How well do first-principles methods describe C6H4O2N2 (P-1)?

Volume: measured: 10.42 Å³/atom (100 K, diffraction) | calculated: r²SCAN+rVV10 10 Å³/atom